Calculated properties

Q: What does optB88-vdW give for trigonal PbSiAs2 in No. 156?
A: The theoretical band gap is 0.00 eV.

Q: What does DFT (PBE) give for PbTiO3 in Pm-3m (at 5 GPa)?
A: The theoretical band gap is 1.47 eV.

Q: What does DFT (PBE) give for cubic ordered Mg0.75Zn0.25S in No. 221 (remark: doubtful: the gap is so narrow that the bands may be crossed or inverted)?
A: The theoretical band gap is 0.11 eV.

Q: What does PBE0@PBE give for tetragonal ordered Hf0.5Zr0.5SiO4 in No. 119?
A: The theoretical band gap is 7.84 eV.

Q: What does HSE06@PBE give for trigonal ordered W0.5Mo0.5SSe in No. 156 (ε_biax = -1.2% in the (0001) plane)?
A: The theoretical band gap is 1.13 eV.
In experiments on W0.5Mo0.5SSe (alloy, P63/mmc), the optical gap is 1.74 eV (nanostructure, UV-Vis absorbance).

Task: estimate the PBE0 result for trigonal YInAlN3 in No. 156.
Answer: theoretical band gap 3.39 eV

Q: What does RPBE give for trigonal Ti3Nb3Al2C4 in No. 164?
A: The theoretical band gap is 0.00 eV.

Q: What does DFT (PBE) give for a two-dimensional crystal of ScTeCl (+1.2% in-plane uniaxial strain perpendicular to the shortest lattice vector)?
A: The theoretical band gap is 2.05 eV.

Q: What does PBE+D3(BJ) give for orthorhombic InB7N8 in No. 44?
A: The theoretical band gap is 0.00 eV.

Task: estimate the HSE06@PBE result for 6H-SiC in P63mc (started as P63mc).
Answer: theoretical band gap 2.93 eV
When it is measured, the band gap is 2.86 eV (6H, 300 K).

Task: estimate the HSEsol result for orthorhombic CsCu2Br3 in No. 63.
Answer: theoretical band gap 3.35 eV
When it is measured, the optical gap is 3.89 eV (powder, photoluminescence excitation peak at room temperature).

Q: What does DFT-LDA give for W4SeTe7 in P3m1 (-1% biaxial strain in the (0001) plane)?
A: The theoretical band gap is 0.62 eV.

Task: estimate the DFT-LDA result for rhombohedral ZrMoSi2 in No. 166.
Answer: theoretical band gap 0.00 eV

Task: estimate the TPSS result for orthorhombic ordered Ti0.25Zr0.5Hf0.25Si in No. 25.
Answer: theoretical band gap 0.00 eV

Q: What does PBE0@PBE give for monoclinic Zn2SO4 in No. 13 (ε_biax = -0.75% in the (001) plane)?
A: The theoretical band gap is 4.33 eV.

Q: What does DFT (PBEsol) give for hexagonal NbCrSe2 in No. 187 (ε_biax = +2% in the (10-10) plane) (remark: not the ground state)?
A: The theoretical band gap is 0.00 eV.